DFT results

CoPd (space group P3m1) was studied in AM05, where its magnetization M equals 1.1 Bohr magnetons per atom. Experimentally, CoPd (phase not stated) has a saturation moment per atom of 1.16 μB. B2 TiCu (space group Pm-3m) was studied in PET-OMAD-S (machine-learned potential), where its ΔEf equals 0.0 eV atom⁻¹. Experiment gives TiCu (P4/nmm) a formation enthalpy of -22.2 kJ/mol (powder, calorimetry).